Relaxed structures from a DFT study of Co on C's site in Si2CN4 (Aea2)

They can include metastable forms and reference structures, such as a clean host or a free molecule. Learned potentials proposed many of the starting structures, and made any amorphous part.

A periodic cell (C23CoN96Si48, charge +2, atomic moments summing to 1.1 μB), relaxed in r2SCAN:
168
Lattice="0 -13.9259 0 0 0 -14.5487 10.9346 -6.963 -7.2743" pbc="T T T"
N 10.859 -19.581 -21.203
N 10.256 -17.056 -21.08
Co 10.435 -7.175 -20.746
N 8.93 -7.926 -19.588
Si 8.84 -9.729 -19.476
Si 7.623 -18.011 -19.378
Si 10.405 -16.747 -19.391
C 8.332 -6.863 -19.298
N 10.726 -15.124 -19.105
C 10.93 -13.939 -19.103
N 7.868 -5.794 -19.063
N 7.525 -10.465 -18.664
N 10.296 -10.137 -18.664
N 8.896 -17.135 -18.642
Si 8.734 -16.679 -16.978
Si 7.702 -10.992 -17.017
Si 10.45 -9.753 -16.983
Si 4.929 -9.73 -16.98
Si 5.993 -4.077 -16.964
C 8.233 -13.835 -16.868
N 8.101 -12.635 -16.907
N 8.371 -15.034 -16.793
N 10.817 -8.119 -16.782
N 5.276 -8.096 -16.711
C 5.457 -6.904 -16.746
N 5.648 -5.713 -16.73
N 6.184 -10.676 -16.253
N 7.512 -17.637 -16.224
N 10.248 -17.044 -16.225
N 3.421 -10.129 -16.232
N 8.926 -10.068 -16.235
N 4.772 -3.133 -16.213
Si 7.671 -18.026 -14.558
Si 6.036 -11.079 -14.585
Si 3.272 -9.812 -14.551
Si 8.766 -9.739 -14.555
Si 2.267 -4.2 -14.559
Si 4.931 -16.711 -14.538
Si 10.403 -16.709 -14.543
Si 0.532 -11.101 -14.525
N 5.718 -12.721 -14.363
N 10.747 -15.08 -14.259
C 5.495 -13.905 -14.33
N 8.417 -8.111 -14.266
C 2.778 -7.007 -14.3
C 8.226 -6.922 -14.32
N 2.704 -5.803 -14.303
N 8.037 -5.732 -14.316
N 0.194 -1.465 -14.311
N 5.28 -15.088 -14.237
N 2.858 -8.207 -14.232
N 6.158 -17.68 -13.802
N 8.893 -17.084 -13.79
N 2.062 -10.799 -13.804
N 7.539 -10.705 -13.821
N 4.793 -10.157 -13.82
N 10.276 -10.119 -13.808
N 0.721 -3.945 -13.795
N 3.423 -3.18 -13.795
Si 8.745 -16.746 -12.107
Si 2.207 -11.125 -12.115
Si 7.676 -11.097 -12.149
Si 4.939 -9.783 -12.148
Si 10.426 -9.788 -12.125
Si 0.575 -4.192 -12.09
Si 6.008 -4.138 -12.131
Si 3.278 -2.824 -12.118
C 2.732 -13.939 -11.863
C 8.218 -13.925 -11.885
N 8.02 -12.735 -11.902
N 5.299 -8.153 -11.889
C 5.468 -6.96 -11.918
N 5.64 -5.768 -11.89
N 2.881 -15.135 -11.84
N 8.418 -15.113 -11.808
N 2.567 -12.746 -11.821
N 10.771 -8.16 -11.833
N 0.191 -5.79 -11.757
N 7.52 -17.713 -11.372
N 10.251 -17.149 -11.362
N 0.693 -10.739 -11.375
N 6.168 -10.73 -11.394
N 8.905 -10.152 -11.389
N 3.427 -10.141 -11.395
N 2.08 -3.807 -11.367
N 4.795 -3.179 -11.376
Si 7.658 -18.109 -9.701
Si 10.407 -16.817 -9.683
Si 4.96 -16.729 -9.706
Si 0.528 -11.065 -9.692
Si 5.995 -11.092 -9.72
Si 3.27 -9.764 -9.723
Si 8.762 -9.82 -9.709
Si 2.239 -4.133 -9.685
N 5.346 -15.108 -9.451
C 0.011 -13.883 -9.481
C 5.483 -13.911 -9.48
N 2.899 -8.139 -9.472
C 8.251 -7.003 -9.452
C 2.755 -6.943 -9.459
N 7.977 -5.829 -9.467
N 10.791 -15.202 -9.38
N 0.124 -12.684 -9.415
N 5.623 -12.714 -9.45
N 8.534 -8.176 -9.368
N 2.611 -5.748 -9.384
N 2.049 -10.717 -8.959
N 7.51 -10.739 -8.969
N 10.261 -10.301 -8.985
N 4.784 -10.117 -8.97
N 0.716 -3.762 -8.954
N 3.446 -3.145 -8.955
N 6.162 -17.71 -8.939
N 8.894 -17.178 -8.939
Si 8.724 -16.755 -7.283
Si 2.209 -11.066 -7.285
Si 7.647 -11.126 -7.301
Si 10.447 -9.992 -7.328
Si 4.938 -9.744 -7.298
Si 0.568 -4.115 -7.279
Si 5.984 -4.117 -7.26
Si 3.289 -2.764 -7.288
C 8.152 -13.948 -7.072
N 2.883 -15.076 -7.032
N 8.314 -15.142 -7.041
C 2.733 -13.881 -7.048
N 7.983 -12.756 -7.046
N 2.577 -12.687 -7.003
N 5.317 -8.12 -7.029
C 0.011 -6.929 -7.022
C 5.436 -6.921 -7.035
N 0.208 -5.74 -6.994
N 5.563 -5.723 -6.97
N 8.925 -10.214 -6.564
N 7.524 -17.739 -6.514
N 0.695 -10.709 -6.531
N 6.162 -10.698 -6.539
N 3.427 -10.098 -6.538
N 2.083 -3.748 -6.542
N 4.806 -3.092 -6.523
Si 0.552 -11.106 -4.864
Si 6.032 -10.997 -4.854
Si 3.26 -9.744 -4.86
Si 2.247 -4.112 -4.871
Si 4.929 -16.635 -4.848
N 5.273 -14.999 -4.59
C 0.029 -13.934 -4.618
C 5.542 -13.821 -4.591
N 0.22 -12.744 -4.618
N 2.858 -8.126 -4.601
C 2.763 -6.924 -4.628
N 2.67 -5.722 -4.594
N 5.823 -12.647 -4.533
N 6.141 -17.612 -4.086
N 2.055 -10.73 -4.103
N 4.779 -10.079 -4.112
N 0.717 -3.801 -4.128
N 3.423 -3.109 -4.103
Si 0.591 -4.232 -2.475
Si 2.222 -11.121 -2.433
Si 3.254 -2.802 -2.418
C 2.732 -13.932 -2.172
N 2.644 -12.731 -2.182
C 0.064 -7.056 -2.208
N 0.276 -5.87 -2.246
N 2.828 -15.131 -2.102
N 0.692 -10.831 -1.664
N 2.073 -3.831 -1.683

A periodic cell (C11CoN48Si24, charge -1, atomic moments summing to 1.8 μB), relaxed in r2SCAN with forces of up to 0.29 eV/Å left:
84
Lattice="10.9346 0 0 5.4673 -6.963 -7.2743 5.4673 6.963 -7.2743" pbc="T T T"
C 16.435 -0.02 -14.338
Co 11.704 0.016 -13.353
C 13.335 -0.146 -12.275
N 12.951 1.071 -12.162
C 19.124 -0.036 -11.874
N 19.295 -1.229 -11.831
N 14.095 -1.051 -11.845
N 18.928 1.153 -11.834
Si 7.676 -4.144 -9.698
Si 13.161 -4.13 -9.726
Si 10.421 -2.83 -9.729
Si 15.888 -2.811 -9.714
Si 11.444 2.846 -9.721
Si 16.912 2.83 -9.691
Si 8.702 4.14 -9.708
Si 14.191 4.115 -9.714
N 10.814 -1.194 -9.525
C 10.947 0.006 -9.542
C 16.37 0.015 -9.476
N 11.08 1.205 -9.505
N 16.258 -1.183 -9.438
N 16.483 1.216 -9.443
N 11.643 -3.785 -8.961
N 17.111 -3.748 -8.96
N 8.91 -3.171 -8.966
N 14.374 -3.182 -8.96
N 10.217 3.78 -8.953
N 7.5 3.165 -8.949
N 12.955 3.184 -8.948
N 15.709 3.82 -8.94
Si 11.482 -4.161 -7.29
Si 5.975 -4.116 -7.27
Si 8.753 -2.801 -7.292
Si 14.187 -2.817 -7.288
Si 7.683 2.814 -7.271
Si 13.125 2.807 -7.278
Si 10.397 4.136 -7.28
Si 15.904 4.127 -7.23
N 8.449 -1.159 -7.059
N 13.646 -1.226 -7.056
C 8.332 0.037 -7.072
C 13.585 -0.022 -7.073
N 11.071 -5.781 -7.029
N 8.243 1.238 -7.027
N 13.509 1.18 -7.033
N 10.873 5.742 -7.048
N 5.462 -5.662 -6.929
N 6.128 2.987 -6.552
N 5.598 5.554 -6.638
N 13 -3.833 -6.533
N 7.507 -3.69 -6.538
N 10.264 -3.193 -6.542
N 15.721 -3.027 -6.55
N 11.598 3.139 -6.53
N 8.866 3.848 -6.54
N 14.341 3.769 -6.537
Si 7.585 -4.176 -4.899
Si 13.13 -4.182 -4.852
Si 10.372 -2.877 -4.857
Si 4.891 -2.758 -4.86
Si 14.21 4.117 -4.862
Si 8.766 4.241 -4.861
Si 6.044 2.802 -4.848
Si 11.466 2.781 -4.846
N 10.635 -1.225 -4.567
C 10.882 -0.043 -4.601
N 11.12 1.14 -4.583
N 5.105 -1.116 -4.528
C 5.468 0.031 -4.514
N 5.827 1.178 -4.428
N 11.62 -3.789 -4.101
N 6.14 -3.666 -4.095
N 8.893 -3.36 -4.091
N 3.401 -3.206 -4.106
N 12.989 3.143 -4.112
N 7.531 3.282 -4.11
N 4.778 3.715 -4.111
N 10.258 3.764 -4.11
N 8.325 -1.206 -2.314
C 8.204 -0.004 -2.291
N 2.84 -1.202 -2.178
C 2.716 -0.003 -2.185
N 8.063 1.194 -2.244
N 2.607 1.198 -2.145

A periodic cell (C11CoN48Si24, charge -1, atomic moments summing to 1.9 μB), relaxed in r2SCAN with forces of up to 0.39 eV/Å left:
84
Lattice="10.9346 0 0 5.4673 -6.963 -7.2743 5.4673 6.963 -7.2743" pbc="T T T"
C 16.378 0.011 -14.335
Co 10.382 -0.131 -13.561
N 19.695 -1.063 -12.095
C 13.697 0.028 -11.865
C 19.166 0.027 -11.926
N 13.944 -1.149 -11.842
N 18.715 1.13 -11.762
N 13.492 1.215 -11.797
Si 7.678 -4.109 -9.729
Si 13.173 -4.116 -9.706
Si 10.425 -2.837 -9.719
Si 15.899 -2.809 -9.709
Si 11.462 2.836 -9.719
Si 16.907 2.849 -9.71
Si 8.708 4.138 -9.713
Si 14.202 4.171 -9.701
N 10.769 -1.192 -9.509
N 16.31 -1.181 -9.49
C 10.934 0.004 -9.525
C 16.398 0.023 -9.511
N 11.089 1.2 -9.477
N 16.489 1.224 -9.481
N 17.115 -3.768 -8.957
N 8.914 -3.186 -8.953
N 14.374 -3.13 -8.955
N 7.501 3.161 -8.961
N 12.977 3.192 -8.968
N 10.231 3.789 -8.962
N 15.713 3.814 -8.955
N 11.654 -3.767 -8.946
Si 5.926 -4.158 -7.266
Si 11.479 -4.137 -7.277
Si 8.722 -2.847 -7.278
Si 14.203 -2.791 -7.271
Si 7.685 2.763 -7.29
Si 13.149 2.832 -7.295
Si 10.387 4.149 -7.288
Si 15.982 4.129 -7.253
C 8.278 -0.028 -7.084
C 13.581 -0.005 -7.062
N 8.269 1.177 -7.122
N 11.059 -5.755 -7.031
N 8.303 -1.232 -6.995
N 13.649 -1.209 -7.019
N 13.488 1.196 -7.047
N 10.76 5.779 -7.031
N 16.047 -5.54 -6.886
N 5.851 5.478 -6.725
N 7.508 -3.831 -6.555
N 6.134 2.892 -6.559
N 14.394 3.751 -6.56
N 13.005 -3.818 -6.527
N 10.258 -3.16 -6.537
N 15.751 -2.972 -6.549
N 11.629 3.205 -6.545
N 8.875 3.783 -6.537
Si 7.65 -4.139 -4.869
Si 4.911 -2.795 -4.852
Si 10.377 -2.77 -4.862
Si 6.042 2.754 -4.852
Si 11.502 2.876 -4.862
Si 8.738 4.177 -4.868
Si 14.288 4.164 -4.91
Si 13.095 -4.158 -4.847
N 10.706 -1.125 -4.633
C 10.98 0.049 -4.633
N 11.261 1.222 -4.584
C 5.47 -0.016 -4.466
N 5.144 -1.175 -4.443
N 5.795 1.142 -4.403
N 6.152 -3.736 -4.109
N 11.604 -3.717 -4.107
N 3.416 -3.255 -4.104
N 8.868 -3.147 -4.116
N 7.53 3.221 -4.104
N 12.993 3.344 -4.112
N 4.799 3.701 -4.102
N 10.248 3.781 -4.112
C 2.723 0.008 -2.29
N 2.609 1.21 -2.324
N 2.853 -1.191 -2.233
N 8.316 -1.173 -2.168
C 8.222 0.029 -2.201
N 8.104 1.228 -2.195

A periodic cell (C11CoN48Si24, charge -1, atomic moments summing to 1.8 μB), relaxed in r2SCAN with forces of up to 0.35 eV/Å left:
84
Lattice="10.9346 0 0 5.4673 -6.963 -7.2743 5.4673 6.963 -7.2743" pbc="T T T"
C 16.454 -0.026 -14.322
Co 20.809 0.293 -13.583
N 19.369 1.099 -12.322
C 19.508 -0.164 -12.186
C 13.701 0.012 -11.862
N 13.952 -1.171 -11.813
N 13.478 1.194 -11.838
N 19.085 -1.253 -11.707
N 17.148 2.959 -11.397
Si 13.129 -4.161 -9.714
Si 15.9 -2.927 -9.681
Si 10.393 -2.792 -9.693
Si 16.946 2.711 -9.687
Si 11.47 2.868 -9.716
Si 8.713 4.101 -9.701
Si 14.227 4.109 -9.732
Si 7.678 -4.196 -9.637
C 10.933 0.029 -9.513
N 11.082 1.226 -9.54
N 16.308 -1.302 -9.436
N 10.787 -1.166 -9.427
C 16.455 -0.108 -9.429
N 16.603 1.089 -9.35
N 11.616 -3.782 -8.964
N 14.368 -3.228 -8.954
N 15.722 3.703 -8.966
N 17.081 -3.905 -8.891
N 8.88 -3.153 -8.933
N 7.519 3.116 -8.941
N 12.975 3.201 -8.939
N 10.234 3.787 -8.936
Si 11.491 -4.16 -7.293
Si 8.784 -2.769 -7.254
Si 14.191 -2.809 -7.294
Si 13.118 2.797 -7.271
Si 10.408 4.126 -7.257
Si 15.788 4.19 -7.292
Si 5.994 -4.134 -7.158
Si 7.644 2.857 -7.245
N 13.648 -1.225 -7.127
C 13.582 -0.025 -7.118
N 13.494 1.172 -7.061
N 15.62 5.844 -7.148
N 11.13 -5.793 -7.035
N 8.54 -1.112 -6.995
C 8.24 0.056 -6.983
N 10.846 5.739 -7.007
N 7.948 1.225 -6.906
N 12.998 -3.799 -6.543
N 7.546 -3.668 -6.511
N 10.291 -3.205 -6.52
N 15.729 -2.985 -6.546
N 11.596 3.113 -6.511
N 6.147 3.314 -6.525
N 14.328 3.693 -6.471
N 8.887 3.809 -6.513
N 5.679 -5.534 -6.324
Si 13.231 -4.281 -4.908
Si 7.654 -4.137 -4.871
Si 5.978 2.893 -4.867
Si 10.48 -2.944 -4.831
Si 4.917 -2.75 -4.843
Si 11.466 2.714 -4.834
Si 14.14 4.117 -4.805
Si 8.754 4.15 -4.828
N 5.611 1.252 -4.68
C 11.022 -0.136 -4.593
C 5.363 0.075 -4.611
N 11.101 1.069 -4.624
N 10.952 -1.341 -4.509
N 5.097 -1.097 -4.488
N 6.199 -3.627 -4.075
N 3.434 -3.258 -4.091
N 8.949 -3.262 -4.112
N 12.972 3.068 -4.057
N 7.496 3.215 -4.103
N 10.246 3.678 -4.084
N 4.757 3.813 -4.084
N 8.345 -1.218 -2.361
C 8.177 -0.029 -2.302
N 2.815 -1.243 -2.183
C 2.746 -0.039 -2.151
N 7.987 1.162 -2.217
N 2.689 1.165 -2.065

A periodic cell (C11CoN48Si24, charge +1, atomic moments summing to 1.9 μB), relaxed in r2SCAN with forces of up to 0.36 eV/Å left:
84
Lattice="10.9346 0 0 5.4673 -6.963 -7.2743 5.4673 6.963 -7.2743" pbc="T T T"
C 16.473 -0.054 -14.336
Co 20.702 0.398 -13.611
N 19.259 1.005 -12.269
N 13.395 1.188 -11.978
N 13.969 -1.153 -11.862
C 19.077 -0.184 -11.929
C 13.685 0.018 -11.943
N 18.99 -1.351 -11.68
N 17.142 2.966 -11.391
Si 13.157 -4.132 -9.726
Si 10.414 -2.799 -9.694
Si 15.889 -2.842 -9.732
Si 16.935 2.758 -9.676
Si 11.485 2.855 -9.73
Si 8.723 4.092 -9.706
Si 14.228 4.152 -9.737
Si 7.688 -4.221 -9.644
N 11.138 1.21 -9.556
N 16.295 -1.223 -9.49
C 10.961 0.018 -9.516
N 10.777 -1.173 -9.434
C 16.388 -0.025 -9.435
N 16.487 1.174 -9.321
N 11.64 -3.786 -8.971
N 8.902 -3.184 -8.953
N 14.377 -3.167 -8.965
N 7.524 3.111 -8.95
N 12.991 3.218 -8.957
N 10.243 3.767 -8.955
N 15.74 3.808 -8.953
N 17.108 -3.774 -8.937
Si 11.51 -4.194 -7.307
Si 6.041 -3.91 -7.252
Si 8.829 -2.763 -7.281
Si 14.174 -2.773 -7.307
Si 7.652 2.834 -7.258
Si 13.103 2.793 -7.298
Si 10.414 4.108 -7.276
Si 15.803 4.162 -7.271
C 13.601 -0.007 -7.088
N 13.561 1.194 -7.075
N 11.17 -5.822 -7.041
N 13.624 -1.211 -7.047
N 8.579 -1.115 -7.019
C 8.245 0.044 -6.996
N 10.864 5.713 -7.013
N 7.909 1.201 -6.915
N 15.552 5.829 -6.909
N 5.371 -5.346 -6.621
N 13.04 -3.839 -6.558
N 7.556 -3.643 -6.53
N 10.311 -3.234 -6.532
N 15.731 -2.945 -6.532
N 11.598 3.092 -6.524
N 6.159 3.325 -6.522
N 14.317 3.721 -6.481
N 8.89 3.792 -6.536
Si 13.194 -4.246 -4.903
Si 7.678 -4.117 -4.879
Si 11.445 2.681 -4.851
Si 5.998 2.892 -4.86
Si 8.768 4.164 -4.86
Si 10.486 -2.938 -4.849
Si 4.923 -2.728 -4.812
Si 14.135 4.011 -4.794
N 5.609 1.261 -4.663
C 10.982 -0.142 -4.605
C 5.377 0.083 -4.59
N 11.007 1.065 -4.633
N 10.96 -1.347 -4.519
N 5.122 -1.093 -4.462
N 6.196 -3.658 -4.11
N 3.441 -3.294 -4.102
N 8.96 -3.261 -4.109
N 12.981 2.975 -4.076
N 7.51 3.243 -4.113
N 10.264 3.705 -4.113
N 4.758 3.826 -4.098
N 8.346 -1.184 -2.334
C 8.216 0.012 -2.293
N 2.822 -1.252 -2.215
N 8.08 1.208 -2.2
C 2.702 -0.057 -2.125
N 2.572 1.137 -1.971

A periodic cell (C11CoN48Si24, charge -2, atomic moments summing to 2.7 μB), relaxed in r2SCAN with forces of up to 0.34 eV/Å left:
84
Lattice="10.9346 0 0 5.4673 -6.963 -7.2743 5.4673 6.963 -7.2743" pbc="T T T"
C 16.347 0.036 -14.321
Co 11.667 -0.414 -13.395
N 13.311 -1.177 -12.282
C 13.19 0.1 -12.22
C 19.073 0.032 -11.792
N 13.699 1.18 -11.787
N 18.854 1.224 -11.784
N 19.231 -1.158 -11.701
N 15.684 -2.957 -11.421
Si 7.692 -4.052 -9.82
Si 13.179 -4.156 -9.714
Si 10.431 -2.881 -9.732
Si 15.902 -2.757 -9.705
Si 11.452 2.773 -9.738
Si 16.926 2.915 -9.708
Si 14.174 4.127 -9.661
Si 8.757 4.199 -9.745
N 10.857 -1.24 -9.532
C 10.907 -0.035 -9.543
C 16.384 0.077 -9.453
N 10.947 1.173 -9.494
N 16.548 1.274 -9.473
N 16.217 -1.117 -9.36
N 17.125 -3.759 -8.988
N 8.921 -3.171 -8.955
N 14.385 -3.177 -8.967
N 12.974 3.066 -8.975
N 7.523 3.246 -8.99
N 10.267 3.806 -8.996
N 11.664 -3.806 -8.942
N 15.72 3.867 -8.918
Si 6.09 -4.329 -7.314
Si 11.472 -4.121 -7.262
Si 14.271 -2.906 -7.273
Si 8.749 -2.81 -7.286
Si 13.026 2.636 -7.295
Si 7.695 2.81 -7.331
Si 10.387 4.162 -7.315
N 8.236 1.215 -7.194
Si 15.787 4.011 -7.173
N 5.969 -5.964 -7.092
C 13.527 -0.16 -7.066
C 8.285 0.013 -7.138
N 13.038 0.939 -7.146
N 10.734 5.802 -7.053
N 11.019 -5.73 -6.987
N 8.346 -1.185 -7.034
N 13.994 -1.267 -6.934
N 15.76 -3.347 -6.559
N 6.178 2.998 -6.566
N 11.572 3.198 -6.554
N 8.877 3.803 -6.571
N 7.565 -3.765 -6.524
N 12.997 -3.81 -6.528
N 10.287 -3.094 -6.527
N 14.324 3.349 -6.536
N 4.755 5.34 -6.169
Si 14.458 4.343 -5.081
Si 7.732 -4.186 -4.857
Si 4.984 -2.908 -4.916
Si 6.049 2.739 -4.858
Si 8.652 4.255 -4.918
Si 13.126 -4.119 -4.838
Si 10.388 -2.694 -4.845
Si 11.485 2.992 -4.843
N 5.395 -1.278 -4.734
C 5.596 -0.093 -4.666
N 10.697 -1.039 -4.624
C 10.866 0.164 -4.599
N 5.82 1.087 -4.545
N 11.02 1.359 -4.523
N 13.008 3.347 -4.176
N 6.186 -3.84 -4.124
N 11.632 -3.636 -4.1
N 3.457 -3.175 -4.136
N 8.894 -3.13 -4.083
N 7.56 3.171 -4.112
N 4.797 3.618 -4.074
N 2.65 1.26 -2.379
C 2.79 0.069 -2.321
N 2.951 -1.131 -2.229
C 8.158 -0.03 -2.159
N 8.088 1.175 -2.174
N 8.2 -1.236 -2.099

A periodic cell (C11CoN48Si24, atomic moments summing to 2.6 μB), relaxed in r2SCAN with forces of up to 0.28 eV/Å left:
84
Lattice="10.9346 0 0 5.4673 -6.963 -7.2743 5.4673 6.963 -7.2743" pbc="T T T"
C 16.385 0 -14.322
N 13.79 -1.192 -11.86
C 13.657 0.005 -11.903
N 13.536 1.204 -11.886
N 19.193 -1.236 -11.757
C 19.085 -0.033 -11.843
N 18.951 1.165 -11.85
Si 7.586 -4.143 -9.658
Si 13.146 -4.144 -9.685
Si 10.388 -2.849 -9.693
Si 15.82 -2.724 -9.712
Si 11.471 2.791 -9.697
Si 16.941 2.862 -9.697
Si 8.762 4.144 -9.712
Si 14.188 4.146 -9.695
N 16.02 -1.069 -9.498
C 16.38 0.077 -9.463
N 10.656 -1.206 -9.397
C 10.899 -0.025 -9.44
N 11.133 1.159 -9.418
N 16.734 1.224 -9.371
N 11.627 -3.782 -8.943
N 17.087 -3.572 -8.937
N 8.901 -3.314 -8.933
N 14.334 -3.144 -8.939
N 12.971 3.18 -8.939
N 7.498 3.305 -8.933
N 15.683 3.75 -8.947
N 10.248 3.761 -8.942
Si 11.466 -4.147 -7.269
Si 5.92 -4.008 -7.274
Si 8.721 -2.838 -7.277
Si 14.156 -2.76 -7.266
Si 7.672 2.822 -7.28
Si 13.162 2.859 -7.258
Si 10.403 4.135 -7.265
Si 15.92 4.156 -7.271
C 8.236 0.001 -7.155
N 16.223 -5.569 -7.13
N 8.343 -1.2 -7.124
N 8.138 1.203 -7.146
N 5.777 5.635 -7.132
N 11.07 -5.768 -7.007
N 13.645 -1.164 -7.034
C 13.62 0.043 -7.036
N 13.585 1.248 -6.972
N 10.748 5.77 -7.037
N 12.98 -3.787 -6.518
N 7.469 -3.747 -6.521
N 10.238 -3.18 -6.525
N 15.695 -2.979 -6.511
N 6.139 3.063 -6.528
N 11.633 3.19 -6.508
N 8.887 3.781 -6.518
N 14.37 3.857 -6.517
Si 13.13 -4.169 -4.85
Si 7.649 -4.142 -4.857
Si 8.72 4.154 -4.85
Si 4.929 -2.788 -4.82
Si 10.382 -2.821 -4.848
Si 6.005 2.8 -4.839
Si 11.452 2.815 -4.837
Si 14.196 4.136 -4.825
N 10.757 -1.192 -4.58
C 10.879 0.007 -4.616
N 11 1.207 -4.585
C 5.482 -0.002 -4.499
N 5.623 1.194 -4.474
N 5.333 -1.197 -4.439
N 6.132 -3.805 -4.102
N 11.614 -3.78 -4.105
N 3.412 -3.194 -4.098
N 8.865 -3.168 -4.102
N 13 3.078 -4.084
N 7.52 3.171 -4.092
N 4.787 3.786 -4.101
N 10.249 3.823 -4.104
N 3.076 -1.094 -2.322
C 2.624 -0.004 -2.152
C 8.211 0.004 -2.173
N 8.056 1.199 -2.151
N 8.355 -1.192 -2.145
N 2.075 1.085 -1.877
Co 0.759 0.151 -0.488

A periodic cell (C11CoN48Si24, charge +2, net moment 1 μB), relaxed in HSE06 with forces of up to 0.15 eV/Å left:
84
Lattice="10.9346 0 0 5.4673 -6.963 -7.2743 5.4673 6.963 -7.2743" pbc="T T T"
C 16.354 0.03 -14.293
Co 10.356 -0.082 -13.36
N 19.825 -0.969 -12.288
C 19.209 0.088 -12.007
N 13.775 -1.193 -11.857
C 13.644 -0.001 -11.87
N 13.472 1.188 -11.845
N 18.766 1.16 -11.809
Si 13.143 -4.174 -9.682
Si 7.703 -4.101 -9.725
Si 10.433 -2.809 -9.693
Si 15.865 -2.842 -9.697
Si 11.416 2.837 -9.7
Si 16.944 2.765 -9.738
Si 14.176 4.139 -9.693
Si 8.689 4.173 -9.688
N 10.777 -1.171 -9.481
C 16.451 -0.055 -9.494
C 10.907 0.022 -9.472
N 16.646 1.124 -9.549
N 16.276 -1.237 -9.396
N 11.021 1.215 -9.443
N 17.1 -3.827 -8.953
N 12.932 3.201 -8.959
N 15.671 3.627 -8.972
N 10.211 3.826 -8.95
N 11.635 -3.777 -8.936
N 8.912 -3.16 -8.945
N 14.362 -3.206 -8.937
N 7.487 3.178 -8.943
Si 11.445 -4.138 -7.265
Si 6.035 -4.029 -7.272
Si 8.753 -2.806 -7.272
Si 14.163 -2.81 -7.286
Si 7.726 2.766 -7.287
Si 13.062 2.79 -7.301
Si 15.854 3.793 -7.317
Si 10.374 4.187 -7.273
C 8.245 -0.022 -7.052
C 13.61 -0.017 -7.061
N 8.198 1.174 -7.073
N 13.419 1.163 -7.077
N 11.031 -5.743 -6.984
N 8.29 -1.216 -6.982
N 13.796 -1.201 -6.998
N 10.751 5.803 -6.988
N 5.451 5.441 -6.93
N 5.336 -5.535 -6.675
N 7.539 -3.803 -6.525
N 12.986 -3.817 -6.526
N 10.265 -3.123 -6.519
N 15.701 -3.135 -6.516
N 6.177 2.994 -6.504
N 11.596 3.214 -6.528
N 14.355 3.679 -6.53
N 8.862 3.806 -6.524
Si 14.27 4.173 -4.89
Si 7.67 -4.139 -4.833
Si 13.073 -4.079 -4.847
Si 4.911 -2.819 -4.81
Si 10.371 -2.732 -4.847
Si 6.024 2.751 -4.792
Si 11.482 2.883 -4.849
Si 8.717 4.146 -4.842
N 10.703 -1.096 -4.585
C 10.99 0.069 -4.591
N 5.24 -1.201 -4.547
C 5.437 -0.021 -4.534
N 5.626 1.158 -4.466
N 11.291 1.232 -4.545
N 6.137 -3.791 -4.108
N 11.592 -3.711 -4.102
N 3.404 -3.227 -4.082
N 8.86 -3.133 -4.1
N 7.531 3.149 -4.084
N 12.967 3.418 -4.086
N 4.81 3.788 -4.11
N 10.229 3.785 -4.096
N 2.643 1.228 -2.352
C 2.724 0.031 -2.299
N 2.799 -1.166 -2.209
C 8.259 -0.018 -2.122
N 8.031 1.157 -2.139
N 8.511 -1.192 -2.024

A periodic cell (C11CoN48Si24, charge +1, net moment 2 μB), relaxed in HSE06 with forces of up to 0.13 eV/Å left:
84
Lattice="10.9346 0 0 5.4673 -6.963 -7.2743 5.4673 6.963 -7.2743" pbc="T T T"
C 16.362 0.027 -14.309
Co 10.404 -0.188 -13.488
N 19.833 -0.979 -12.299
C 19.241 0.082 -12.024
N 13.8 -1.19 -11.852
C 13.669 0.003 -11.869
N 13.521 1.193 -11.833
N 18.791 1.153 -11.815
Si 13.144 -4.167 -9.692
Si 7.699 -4.099 -9.726
Si 10.426 -2.811 -9.697
Si 15.874 -2.844 -9.691
Si 11.428 2.836 -9.708
Si 16.936 2.785 -9.728
Si 14.178 4.136 -9.7
Si 8.702 4.169 -9.701
N 10.783 -1.174 -9.486
C 10.91 0.019 -9.488
C 16.451 -0.043 -9.499
N 16.636 1.139 -9.533
N 11.022 1.212 -9.463
N 16.283 -1.229 -9.422
N 17.1 -3.835 -8.956
N 7.495 3.185 -8.954
N 12.941 3.188 -8.964
N 15.673 3.665 -8.972
N 10.222 3.82 -8.955
N 11.634 -3.778 -8.944
N 8.907 -3.154 -8.948
N 14.363 -3.203 -8.943
Si 6.002 -4.101 -7.267
Si 11.445 -4.133 -7.271
Si 8.731 -2.814 -7.272
Si 14.181 -2.818 -7.282
Si 7.712 2.787 -7.29
Si 13.101 2.794 -7.301
Si 15.89 3.938 -7.314
Si 10.386 4.176 -7.279
C 8.234 -0.015 -7.059
C 13.605 -0.025 -7.068
N 8.177 1.181 -7.085
N 13.431 1.158 -7.082
N 5.659 5.497 -7.064
N 11.027 -5.744 -7.002
N 8.294 -1.21 -6.988
N 13.771 -1.212 -7.004
N 10.768 5.799 -7.006
N 5.346 -5.614 -6.705
N 7.527 -3.822 -6.533
N 12.984 -3.823 -6.528
N 10.253 -3.129 -6.524
N 15.71 -3.129 -6.528
N 6.172 3.023 -6.516
N 11.616 3.212 -6.536
N 14.367 3.707 -6.548
N 8.876 3.803 -6.523
Si 10.378 -2.742 -4.85
Si 11.49 2.884 -4.857
Si 14.276 4.177 -4.908
Si 7.671 -4.147 -4.843
Si 13.084 -4.099 -4.848
Si 4.924 -2.822 -4.837
Si 6.016 2.76 -4.817
Si 8.723 4.148 -4.844
N 10.723 -1.105 -4.597
C 10.998 0.064 -4.603
N 11.285 1.23 -4.56
N 5.251 -1.201 -4.542
C 5.446 -0.021 -4.544
N 5.635 1.16 -4.486
N 6.146 -3.788 -4.11
N 11.597 -3.725 -4.105
N 3.414 -3.227 -4.096
N 8.865 -3.133 -4.111
N 7.522 3.159 -4.093
N 12.971 3.415 -4.094
N 4.806 3.779 -4.106
N 10.237 3.782 -4.096
N 2.652 1.23 -2.363
C 2.743 0.033 -2.313
N 2.843 -1.161 -2.237
N 8.027 1.163 -2.163
N 8.461 -1.194 -2.062
C 8.238 -0.016 -2.147
